Within MACE-MPA-0 (machine-learned potential), WTaCo6 (space group P-6m2, hexagonal) (remark: without LO-TO splitting) is found to have a highest phonon wavenumber at q = 0 (without LO–TO splitting) of 266 cm-1. Experiment gives unstrained MoTe2 (P63/mmc) a volume of 24.96 Å³/atom (diffraction). Within optB88-vdW, α-molybdenum ditelluride (biaxial ε∥ = +0.75%, (0001) plane) is found to have an atomic volume of 26.8 Å3/atom.